Calculations on Mg2CdZn2S5 [No. 160] with GGA-PBEsol yield a volume of 22 Å³ per atom. When CaCN2 (R-3m) is measured, the volume is 14.54 Å³/atom (diffraction). With r²SCAN, we obtain for CaCN2 [P63/mmc] a volume of 15 Å³ per atom.